Simulation summary

Within r2SCAN, AuTa4C2As (space group P-6m2) ((0001)-plane biaxial strain: +1.6%) is found to have a lattice parameter along the a axis of 3.312 Å, a cell parameter along the c axis of 12.47 Å, a calculated density of 14.29 g/cc, a mean nearest-neighbor separation of 2.350 Å, a shortest Ta–X distance (X in the first shell) of 2.200 Å and a longest center-to-vertex distance in the Ta coordination polyhedron of 2.235 Å.

Within r²SCAN+rVV10, Ge2SeTe (space group Pmn21) is found to have a lattice parameter along the a axis of 3.976 Å, a cell parameter along the b axis of 11.38 Å, a cell parameter along the c axis of 4.624 Å, a calculated density of 5.583 g/cc, a mean nearest-neighbor separation of 2.639 Å and a shortest Ge–X distance (X in the first shell) of 2.541 Å.

Within r2SCAN, Al2RhRu2Nb (space group P4mm) is found to have a lattice parameter along the a axis of 3.061 Å, a cell parameter along the c axis of 9.096 Å, a calculated density of 8.805 g/cc and a mean nearest-neighbor separation of 2.608 Å.

Within HSE06, rutile MnO2 is found to have a lattice parameter along the a axis of 4.369 Å, a cell parameter along the c axis of 2.856 Å, a calculated density of 5.296 g/cc, a mean nearest-neighbor separation of 1.866 Å, a shortest Mn–X distance (X in the first shell) of 1.866 Å and a longest center-to-vertex distance in the Mn coordination polyhedron of 1.887 Å. In the lab, it shows a = 4.398, c = 2.873 Å and a density of 5.06 g/cm³ (pyrolusite, single crystal).

Within r2SCAN, V2Cr3 (space group I4/mmm) (-3% biaxial strain in the (001) plane) is found to have a lattice parameter along the a axis of 2.788 Å, a cell parameter along the c axis of 14.77 Å, a calculated density of 7.456 g/cc, a mean nearest-neighbor separation of 2.435 Å, a shortest V–X distance (X in the first shell) of 2.461 Å and a longest center-to-vertex distance in the V coordination polyhedron of 2.945 Å.

Within r2SCAN, Ga2Ni3Sc (space group P6_3/mmc) (-3% uniaxial strain parallel to [0001]) is found to have a lattice parameter along the a axis of 4.077 Å, a cell parameter along the c axis of 10.99 Å, a calculated density of 7.567 g/cc, a mean nearest-neighbor separation of 2.472 Å, a shortest Sc–X distance (X in the first shell) of 2.703 Å and a longest center-to-vertex distance in the Sc coordination polyhedron of 2.943 Å.

stannite CdCu2GeTe4 (-1% uniaxial strain parallel to [001]) was studied in r2SCAN, where its lattice parameter along the a axis equals 6.207 Å, its cell parameter along the c axis equals 11.88 Å, its calculated density equals 5.971 g/cc, its mean nearest-neighbor separation equals 2.612 Å, its shortest Cd–X distance (X in the first shell) equals 2.842 Å and its longest center-to-vertex distance in the Cd coordination polyhedron equals 2.842 Å. When unstrained CdCu2GeTe4 (tetragonal, I-42m) is measured, a = 6.114 Å (XRD) and the density is 6.05 g/cm³.

Within HSE06+D3, ordered GaTe0.5S0.5 (space group R3m) (-3% uniaxial strain parallel to [1-100]) is found to have a lattice parameter along the a axis of 3.775 Å, a cell parameter along the c axis of 24.77 Å, a calculated density of 4.784 g/cc, a mean nearest-neighbor separation of 2.442 Å, a shortest Ga–X distance (X in the first shell) of 2.375 Å and a longest center-to-vertex distance in the Ga coordination polyhedron of 2.597 Å.